Ho2AlSi2 (Immm): theory against experiment

### Volume
| source | value | notes |
|---|---|---|
| expt. | 19.78 Å³/atom | diffraction |
| r²SCAN | 19.89 Å³/atom | calculated |
| PBE | 20.1 Å³/atom | calculated |